Formula  Symmetry  System  Theory  Remark  Result  experiment
Ba3B2N4  P212121  -  r²SCAN  -  K_0 59 GPa  -
rhombohedral HoOF  -  -  r²SCAN  -  K_0 157 GPa  -
Zn2SiS4  I-4  -  r²SCANh  -  electronic part of the relative permittivity (ε_el) 5.12; lowest Γ-point optical vibrational wavenumber 103 cm-1; maximum zone-center phonon frequency with LO-TO splitting 566 cm-1  -
Li12RhZn6  R-3  -  r²SCAN+rVV10  -  D_calc 3.13 g cm⁻³; energy relative to the most stable decomposition products 34 meV atom⁻¹; cohesive energy per atom 1.99 eV atom⁻¹; DOS at E_F 0.38 per eV per atom  -
LiBaSb  P63/mmc  temperature: 300, mass of: Sb, mass: 31.0  Boltzmann equation in r²SCAN, with Sb's mass set to 31  -  wave-like tunneling fraction of the lattice thermal conductivity at 300 K from the Boltzmann transport equation in r2SCAN with the mass of one element altered 1.41 %; relative weight of four-phonon processes in the scattering of heat-conducting phonons at 300 K after changing the mass of one atomic species (r2SCAN Boltzmann transport) 10.0 %; phonon mean free path at 50% cumulative lattice thermal conductivity at 300 K (BTE, r2SCAN, one element's mass changed) 73.4 nm; r2SCAN phonon thermal conductivity in the a direction at 300 K from Boltzmann transport theory with one element's mass artificially altered 4.07 W/mK; κ_L along b at 300 K (r2SCAN, phonon BTE, modified mass for one element) 4.07 W/mK; κ_ph ∥ c (300 K, phonon BTE, DFT-r2SCAN, modified mass for one element) 3.07 W/mK  -
cubic ZnS  -  -  r²SCAN+rVV10  -  V/N 19.3 Å³/atom  volume 19.84 Å³/atom (diffraction)
Nb5Ge (131)  Cmmm  -  r²SCAN  -  vacuum work function 4.45 eV  -
CdSc2Se4  Fd-3m  -  r²SCAN+rVV10  -  D_calc 4.86 g cm⁻³; energy relative to the most stable decomposition products -3 meV atom⁻¹; cohesive energy per atom 4.56 eV atom⁻¹  -
La3AsS6 (021)  Cmc21  -  r²SCAN+rVV10  -  surface energy 0.57 J/m^2  -
SnW2O8  C2/c  -  BSE on r²SCAN  -  O K-edge linear dichroism 1.65 Mb; BSE core-exciton binding energy of the first O K-edge peak 0.6 eV  -
CuHgS2  I-42d  -  HSE06  -  calculated E_gap 0.00 eV  -
Mg2InTaO6  R3  -  HSE06  -  calculated E_gap 5.52 eV  -
CaS3  Aea2  plane: (0 0 1), donors: 10, acceptors: 10, bias: 0.3, permittivity: 9.74  Kwant, on bands from HSE06 with spin-orbit coupling  with a chosen permittivity of 9.74  tunnel current density J_tun at a reverse voltage of 0.3 V 0.4 log₁₀ of A/cm²; tunnelling resistance at zero bias 0.8 log₁₀ of Ω cm²; forward peak current density of the tunnel junction -2.7 log₁₀ of A/cm²  -
Li4SrP2  R-3m  -  HSE06+D3  -  V/N 16.3 Å³/atom  -
MgMn2SnO6  R3  -  r²SCAN  -  E_form -2.15 eV atom⁻¹  -
ordered Hf0.5Zr0.5O2  P21  -  r²SCAN  -  magnetic moment per atom 0.00 μB/atom  -
HfTi4Bi4  I4/m  -  r²SCAN  -  D_calc 9.14 g cm⁻³; energy relative to the most stable decomposition products 4 meV atom⁻¹; cohesive energy per atom 4.06 eV atom⁻¹; DOS at E_F 0.53 per eV per atom  -
Ag2BeSnSe4  I-4  -  r²SCAN's harmonic phonons  -  ΔE_g(ZPR) at fixed lattice constants with r²SCAN phonons -43 meV; electron–phonon band gap shift at 300 K from r2SCAN phonons, excluding thermal expansion -64 meV  -
KGaTe2  I-42d  -  G0W0 with the Wannier-Mott model (from r²SCAN)  with the binding by the Wannier-Mott model  calculated G0W0+BSE optical gap 2.46 eV; lowest direct exciton energy (G0W0+BSE) 2.46 eV  -
Sr3GaP3 (001)  Cmce  -  r²SCAN+rVV10  -  surface energy 0.59 J/m^2  -
ThCo2Sn2  P4/nmm  -  r²SCAN  -  magnetic moment per atom 0.00 μB/atom  -
Sc2PS  R-3m  spin-orbit: if heavy  r²SCAN  -  300 K resistivity of 8-nm-wide square nanowires from r2SCAN, corrected for spin-orbit interaction where applicable 31.2 μΩ cm  -
LaNi2Rh3  P6/mmm  -  r²SCAN  -  V/N 16.0 Å³/atom  -
spinel MnRh2O4  -  -  r²SCAN+U  -  shear elastic modulus 51 GPa; modulus of elasticity in tension 139 GPa  -